DFT results

crystal & symmetry & system & experiment & theory & result \\
\hline
AgSmAs2 & Pnma & (411) surface plane & - & r2SCAN & E_surf 0.89 J/m^2 \\
Nb3SBr4Cl3 & P3m1 & - & - & HSE06 & theoretical E_gap 1.61 eV \\
Mg2AlCr3S8 & R-3m & - & - & Boltzmann equation in the hybrid HSE06 & relative coherence contribution to the lattice thermal conductivity at room temperature (BTE, HSE06) 1.53 %; phonon ⟨Γ/ω⟩ at room temperature (HSE06, BTE) 0.55 % \\
NaCl-type cerium monosulfide & - & - & volume = 24.11 Å³/atom (diffraction) & r2SCAN & volume per atom 24.5 Å³ per atom \\
perovskite calcium manganite & Pnma & (001) surface plane & - & r2SCAN & E_surf 1.36 J/m^2 \\
Bi3Ba & Pm-3m & (111) surface plane & - & r2SCAN+rVV10 & E_surf 0.52 J/m^2 \\
ScTe (scandium monotelluride) & P6_3/mmc & - & ScTe (hexagonal, P63/mmc): density = 5.65 g/cm³ (298 K) & r2SCAN & calculated density 5.64 g cm⁻³; ΔE vs. competing phases 19 meV per atom; cohesive energy (E_coh) 4.47 eV/atom; DOS at the Fermi level 0.59 per eV per atom \\
MgSiAsP & I2_12_12_1 & (013) surface plane & - & r2SCAN & E_surf 0.86 J/m^2 \\
Ga6Ca5O14 & Cmc2_1 & (110) surface plane & - & r2SCAN & E_surf 1.07 J/m^2 \\
Pt8Si2B & C2/m & (11-3) surface plane & - & r2SCAN & E_vac − EF 5.09 eV \\
InZnON & Pca2_1 & carriers: electrons & - & HSE06 with spin-orbit coupling where it matters, over all directions & me* 0.15 mₑ \\
ordered Mg0.2Hg0.8S & I-4m2 & - & - & HSE06 & magnetic moment per atom 0.00 μ_B/atom \\
BiGaO3 & Pcca & (010) surface & - & r2SCAN & ionization potential 4.89 eV \\
ordered Mg0.4Cd0.2Zn0.4S & I-4m2 & - & - & perturbation theory (r2SCAN) & electronic relative permittivity εel provided to AMSET 4.7 \\
Ni5Mn2Ge & Pbam & (201) surface plane & - & r2SCAN & E_vac − EF 4.76 eV \\
Zn4Cu4Sr3 & Immm & - & - & r2SCAN & compression modulus 53 GPa \\
pyrochlore V2Lu2O7 & Fd-3m & - & - & Boltzmann equation in r2SCAN & mean fractional phonon linewidth at room temperature from r²SCAN Boltzmann transport calculations 25.01 % \\
GeAs2 & Pbam & - & - & r2SCAN+D4 & enthalpy of formation -0.06 eV/atom \\
Nb4KO5F & P4/mmm & double counting: following, kelvin: 600 & - & r2SCAN+DMFT at 600 K, paramagnetic & gap in the paramagnetic DMFT spectral function 0.0 eV; effective mass enhancement from dynamical mean-field theory 1.10 \\
Cu4Y5La & P4/m & (310) surface plane & - & r2SCAN & E_surf 1.06 J/m^2 \\
Mg3In2Se6 & R3 & - & - & HSE06 & theoretical smallest valence-to-conduction band separation at the same k-point 2.00 eV; theoretical band gap including spin-orbit coupling 1.95 eV \\
ZrCuSiAs-type ZnLaAsO & P4/nmm & - & - & AMSET without the carriers' screening of phonons (r2SCAN's bands fitted to HSE06's, with spin-orbit coupling) & hole mobility at 900 K (AMSET) 8 cm²/Vs; maximum p-type power factor at 900 K from AMSET 15.1 μW/(cm K²); Seebeck coefficient calculated with AMSET at 900 K and a hole concentration of 10¹⁹ cm⁻³ 460 uV/K; dimensionless figure of merit at 900 K, optimized over hole concentration, for an assumed phonon thermal conductivity 0.71; μh (AMSET, 900 K, second-best axis) 11 cm²/Vs; 1/τ_POP (holes, pure crystal, 900 K) 331.2 per ps \\
Bi2LaO4I & P4/mmm & - & - & HSE06 & theoretical E_gap 2.09 eV \\
BaK2O2 & P-3m1 & - & - & r2SCAN, harmonic & r2SCAN wavenumber of the lowest Γ-point optical phonon (negative when imaginary) 62 cm⁻¹; frequency of the top phonon branch at Γ at the r2SCAN level, ignoring LO-TO splitting 344 cm⁻¹; lowest r2SCAN phonon frequency at zone-boundary points q = G/2 (negative if imaginary) 12 cm⁻¹; max. imag. phonon freq. (r2SCAN, listed as negative, 0 if none) 0 cm⁻¹; maximum phonon frequency (r2SCAN) 400 cm⁻¹; centre of gravity of the r²SCAN vibrational density of states 167 cm⁻¹ \\